DFT results

When Sr4OSe3 in R-3m is calculated with r2SCAN, the mean atomic volume is 27.0 Å3/atom.

We ran BEEF-vdW on InGaAg2Sr in Imm2 and found that its mean atomic volume is 25.2 Å3/atom.

We ran r2SCAN on GaFe in Cmcm (remark: not the ground state) and found that its mean atomic volume is 13.2 Å3/atom. Experimentally, GaFe (R-3m) has a volume of 13.33 Å³/atom (diffraction).

When LiMoTiZr in F-43m is calculated with r²SCAN+D3(BJ)-ATM, the mean atomic volume is 16.8 Å3/atom.